First-principles data

With hybrid DFT (HSE06), we obtain for a neutral fluorine vacancy (site 3 of 3) in AgHgF6 (P-1, No. 2) (32-atom cell, from the pure elements) (remark: doubtful: it includes the strain energy of another functional's geometry) a ΔEf of -0.46 eV.

With DFT (PBEsol), we obtain for a neutral platinum antisite on the palladium site in ScPtPd2 (P4/mmm, No. 123) (32-atom cell) a DOS within ~0.4 eV of EF of 0.711 states/eV per atom.

Calculations on a neutral gallium antisite on the silver site in Ag6InGa8 (R-3, No. 148) (30-atom cell, from the pure elements) with hybrid DFT (HSE06) (remark: doubtful: it includes the strain energy of another functional's geometry) yield a ΔEf of 0.28 eV.

With r2SCAN+D3(BJ)-ATM, we obtain for sulfur incorporated on the oxygen sublattice in CaBiO2I (Cmcm, No. 63) (1 in 12) a substitutional energy of 3.12 eV.

Calculations on LaZn4 (Cmcm, No. 63) with DFT (PBEsol) yield an E_form of -0.32 eV/atom. When LaZn4 (Cmcm) is measured, the formation enthalpy is -162 kJ/mol (give or take 0.031, at 298 K, by solution calorimetry in tin).

Calculations on the (11-20) surface of CuGePS (R3m, No. 160) (9.3 Å film) with SevenNet-l3i5 (machine-learned potential) yield a specific surface energy of 0.48 J/m².

With r2SCAN+D3(BJ), we obtain for a neutral Te-on-S antisite (site 3 of 3) in Ga2TeS (Cm) (36-atom cell) an average outward displacement of the defect's nearest neighbors of 0.110 angstrom and a maximum host-atom displacement of 0.173 angstrom.

Calculations on titanium incorporated on the hafnium sublattice in hafnium diantimonide (HfSb2) (I4/mcm, No. 140) (1 in 8) with r2SCAN+SOC yield a DOS within ~0.4 eV of EF of 0.299 states/eV per atom.

Calculations on the (100) surface of MgAl2GeO6 (C2/c, No. 15) (7.9 Å film) with HISS yield a calculated band gap of 5.86 eV.

With DFT (PBEsol), we obtain for a neutral nitrogen vacancy (site 3 of 6) in InGa2Al5N8 (Pmm2, No. 25) (32-atom cell, from the pure elements) a ΔEf of 4.00 eV.

With hybrid DFT (HSE06), we obtain for the (010) surface of ZrSb (Cmcm, No. 63) (10.4 Å film) a calculated band gap of 0.00 eV.

With hybrid DFT (HSE06), we obtain for the (0001) surface of Sc4HfAl2 (R-3m, No. 166) (14.5 Å film) a DOS within ~0.2 eV of EF of 0.839 states/eV per atom.

Calculations on Cd substituting for Ca in Ca2Pd6As3 (P31m) (1 in 6) with BEEF-vdW yield a substitutional energy of 2.49 eV.

With DFT (r2SCAN), we obtain for antimony incorporated on the tellurium sublattice (next to 3 Hg and 1 Zn) in Hg2Zn2S3Te (Pm, No. 6) (1 in 4) a lattice parameter along the a axis of 7.124 angstrom, a cell length b of 4.042 angstrom, a c lattice constant of 13.70 angstrom, an average distance from the impurity site to the 4 nearest atoms of 2.650 angstrom and a ΔV/V (per-atom volumes) of -0.558 %.

With DFT (r2SCAN), we obtain for the (100) surface of Ti3GaN (P4/mbm, No. 127) (11.3 Å film) a calculated band gap of 0.00 eV.

With DFT (r2SCAN), we obtain for a neutral vanadium vacancy (site 2 of 3) in V3WMo4 (P4/mmm, No. 123) (32-atom cell) an average outward displacement of the defect's nearest neighbors of -0.042 angstrom and a maximum host-atom displacement of 0.042 angstrom.

Calculations on Zr2TaSi2 (P4/mbm, No. 127) with DFT (r2SCAN) yield an average volume per atom of 17.6 A^3/atom.

With PET-MAD-S 1.6+D3(BJ) (machine-learned potential), we obtain for Cd4Hg3ZnS8 (Pm, No. 6) a bulk modulus K of 62 GPa.

With DFT (PBEsol), we obtain for a neutral tantalum antisite on the aluminum site in AlTiTaO6 (P42nm, No. 102) (36-atom cell, from the pure elements) (remark: doubtful: the cell isn't fully relaxed) a ΔEf of 1.81 eV.

With rMS-RPBEl, we obtain for the (11-20) surface of La2PtPd (R-3m, No. 166) (6.3 Å film) a DOS within ~0.2 eV of EF of 0.627 states/eV per atom.

With DFT (PBEsol), we obtain for Li2Nb2Se3S (P3m1, No. 156) a θD from elastic constants of 391.2 K.

With PET-OMat-S (machine-learned potential), we obtain for nickel incorporated on the cobalt sublattice in Y2CoZn (Fm-3m, No. 225) (1 in 8) a substitutional energy of -0.49 eV.

Calculations on boron incorporated on the carbon sublattice in V3Al2C (P4132, No. 213) (25% B) with DFT (r2SCAN) yield a lattice parameter along the a axis of 6.664 angstrom, an average distance from the impurity site to the 6 nearest atoms of 2.141 angstrom and a ΔV/V (per-atom volumes) of 1.110 %.

With PET-OMat-S (machine-learned potential), we obtain for Hf2Zr2CN (Cmmm, No. 65) a lowest optical-branch frequency at the BZ center (negative for an imaginary mode) of -71.88 cm^-1.

Calculations on the (11-20) surface of Ca2Zn2SiGe (P-6m2, No. 187) (8.4 Å film) with hybrid DFT (HSE06) yield an EA of 3.11 eV.

Calculations on Hf3N (R-3c, No. 167) with PET-OMAD-S (machine-learned potential) yield a C44 of 84.98 GPa, a Poisson's ratio (Voigt–Reuss–Hill average) of 0.276, a longitudinal wave speed cL in a polycrystal of 4.227 km s⁻¹, a S-wave velocity of the polycrystalline material of 2.351 km s⁻¹ and a θD from elastic constants of 304.0 K.

With HISS, we obtain for Y3NpSb4 (Pm-3m) (remark: doubtful: it includes the strain energy of another functional's geometry) an E_mix (ref. NpSb and YSb, both Fm-3m) of -1.069 meV per atom.

Calculations on a (311) film of YbAl3 (about 8 Å thick, with Pb for the outermost Al) with DFT (r2SCAN) yield a WF of 3.66 eV.

With DFT (r2SCAN), we obtain for MgNiP (P4/nmm, No. 129) an average volume per atom of 14.0 A^3/atom.

With DFT (PBEsol), we obtain for sulfur incorporated on the nitrogen sublattice in manganese carbodiimide (MnCN2) (R-3m, No. 166) (1 in 16) a substitutional energy of 2.01 eV.

Calculations on a neutral antimony vacancy (site 1 of 6) in InGaSb2 (Pm, No. 6) (24-atom cell) with hybrid DFT (HSE06) yield a calculated HOMO-LUMO energy gap ΔEHL of 0.000 eV.

Calculations on the (001) surface of BaH4O2Br2 (C2/c, No. 15) (7.6 Å film) with HSE12s yield an EA of 1.66 eV.